Simulation summary

Calculations on InHg₇S₆Cl₅ in P1̄ with r²SCAN+rVV10 yield a formation energy from the elements of -0.62 eV per atom.
With G0W0 from r²SCAN, we obtain for α-Cr₂O₃ (lattice parameters and atomic positions from r2SCAN+U) a calculated lowest direct bandgap of 3.50 eV. In experiments on Cr2O3 (corundum, R-3c), the smallest direct gap is 3.2 eV (film, 300 K, UV-Vis-IR absorption).
Calculations on AlZr₃ in Pm3̄m with HSEsol yield a bulk modulus of 109 GPa.
Calculations on Ag₂GeS₃ in Cmc2₁ with BEEF-vdW yield a unit-cell edge length a of 12.087 Å, a unit-cell parameter b of 7.179 Å and a c of 6.580 Å. In experiments on Ag2GeS3 (Cmc21), a = 11.791, b = 7.079, c = 6.344 Å (diffraction, on the paper's own axes).
With optB88-vdW, we obtain for matlockite-type SrClF in P4/nmm an elastic stiffness constant C33 of 77.8 GPa, an elastic stiffness constant C44 of 28.6 GPa and an elastic stiffness constant C66 of 31.9 GPa. Experiment gives SrClF (P4/nmm) a C33 of 76.8 GPa (ultrasonic and Brillouin scattering), a C44 of 28.7 GPa (ultrasonic and Brillouin scattering) and a C66 of 31.5 GPa (ultrasonic and Brillouin scattering).
With HSE06+D3, we obtain for calciotantite (Ta₄CaO₁₁) a low-frequency dielectric constant of 33.4. Experiment gives Ta4CaO11 (P6322) a static permittivity of 30 (in the basal plane, LCR meter).
With BEEF-vdW, we obtain for CaB₆ in Pm3̄m an orientation-averaged shear modulus G of 84.7 GPa, an E_iso of 213 GPa, a Poisson's ratio of a randomly oriented polycrystal of 0.260, an elastic stiffness constant C11 of 430 GPa, an elastic stiffness constant C12 of 7.3 GPa and an elastic stiffness constant C13 of 7.3 GPa. When it is measured, the Young's modulus is 451 GPa (298 K).
With r²SCAN+rVV10, we obtain for α-quartz-type GaAsO₄ in P3₁21 a unit-cell edge length a of 4.929 Å and a c of 11.384 Å. In experiments on GaAsO4 (P3121), a = 4.993, c = 11.366 Å (293 K, diffraction).
Calculations on KGaSnSe4 in I222 with HSE06 hybrid DFT yield a unit-cell edge length a of 6.470 Å, a unit-cell parameter b of 8.476 Å and a c of 8.421 Å.
With r²SCAN+rVV10, corrected for spin-orbit coupling, we obtain for Hf₃Si₂ in P4/mbm a formation energy from the elements of -0.87 eV per atom.
With r²SCAN+D3, we obtain for dioptase (CuSiO₃·H₂O) a mean atomic volume of 9.8 Å3/atom. Experiment gives it a volume of 9.99 Å³/atom (diffraction).
Calculations on monazite-type SrSeO₄ (r2SCAN-optimized structure) with LAK yield a calculated bandgap of 4.79 eV.
Calculations on In2Te3 in Imm2 (on the r2SCAN+rVV10 structure) with DD-RSH-CAM with spin-orbit coupling yield a calculated bandgap of 1.02 eV. When In2Te3 (defect zincblende, F-43m) is measured, the band gap is 1.12 eV.
Calculations on spinel Co₃O₄ with vdW-DF2 (remark: without LO-TO splitting) yield a top zone-centre optical mode of 602 1/cm. As measured, it has a highest zone-centre phonon of 690 cm⁻¹ (roughly, at room temperature, by Raman scattering, on a polycrystal).
With vdW-DF-cx, we obtain for siderite (FeCO₃) a unit-cell edge length a of 4.676 Å and a c of 15.047 Å. As measured, it has a = 4.692, c = 15.38 Å (diffraction).
With r²SCAN+D4, we obtain for ThRh3 in Pm-3m a formation energy from the elements of -0.73 eV per atom. In experiments on it, the formation enthalpy is -241 kJ/mol (high-temperature direct synthesis calorimetry).
Calculations on WAg₂O₄ in Pnn2 with PBE0 yield a highest zone-center phonon frequency with LO-TO splitting of 929 1/cm.
Calculations on scheelite-type MoCaO₄ in I4₁/a with r²SCAN0 yield a formation energy from the elements of -2.70 eV per atom. When MoCaO4 (I41/a) is measured, the formation enthalpy is -1546 kJ/mol (tetragonal, 298 K).
Calculations on InF₃ in R3̄c (r2SCAN-optimized structure) with r²SCANh yield a calculated bandgap of 6.18 eV. Experiment gives it a band gap of 8.2 eV.
With vdW-DF-cx, we obtain for CsCl-type TmCd in Pm-3m a bulk modulus of 69 GPa.
With BEEF-vdW, we obtain for NH6AsO4 in I-42d a unit-cell edge length a of 7.666 Å and a c of 8.135 Å. As measured, it has a = 7.7, c = 7.716 Å (KDP type, 298 K).
Calculations on α-MoO3 in Pnma with r²SCAN+rVV10 yield a binding energy per atom relative to free atoms of 5.71 eV per atom. When it is measured, the cohesive energy is 5.5367 eV per atom (rhombic, 0 K).
With HSE06 hybrid DFT, we obtain for Al2Mo3O12 in P21/c (remark: of the electrons alone, at long wavelengths) an optical index n of 1.70 and a birefringence Δn of 0.0199.
With HSE06+D3, we obtain for EuOs4Sb12 in Im-3 a spin moment of europium of 6.96 μ_B and a spin moment of osmium of 0.00 μ_B.
Calculations on NdPO₄ in P2₁/c with DFT-LDA yield an orientation-averaged shear modulus G of 66.3 GPa, an E_iso of 171 GPa, a Poisson's ratio of a randomly oriented polycrystal of 0.292, an elastic stiffness constant C11 of 295 GPa, an elastic stiffness constant C12 of 76.3 GPa and an elastic stiffness constant C13 of 78.7 GPa. Experimentally, it has a shear modulus of 61 GPa (polycrystal) and a Young's modulus of 164 GPa (polycrystal).
With LAK, we obtain for NaYTe4O10 in P42/nbc a mean atomic volume of 17.3 Å3/atom. As measured, NaYTe4O10 (P42/nbc) has a volume of 16.82 Å³/atom (298 K, diffraction).
Calculations on zircon-type ErPO₄ with PBE+D3 yield a highest zone-center phonon frequency with LO-TO splitting of 1157 1/cm.
With HSE06+D3, we obtain for EuIG (Fe₅Eu₃O₁₂) a calculated bandgap of 2.86 eV.
With GGA-PBE, we obtain for Nb₂MnO₆ in Pbcn (remark: of the electrons alone, at long wavelengths) an optical index n of 2.64 and a birefringence Δn of 0.156.
Calculations on B2 AlCo with revPBE yield a formation energy from the elements of -0.57 eV per atom. Measurements on it find a formation enthalpy of -26.4 kcal/mol (298 K).
With DFT-LDA, we obtain for A15 IrTi₃ a longitudinal elastic wave velocity of 4.69 km s⁻¹, a transverse sound speed c_T of 1.12 km s⁻¹ and a T_Debye of 153 K. In experiments on IrTi3 (Pm-3n), the Debye temperature is 238 K (calorimetric, specific heat).
With r2SCAN meta-GGA, we obtain for AuI in P4₂/ncm a mean atomic volume of 34.6 Å3/atom. Measurements on it find a volume of 32.48 Å³/atom (diffraction).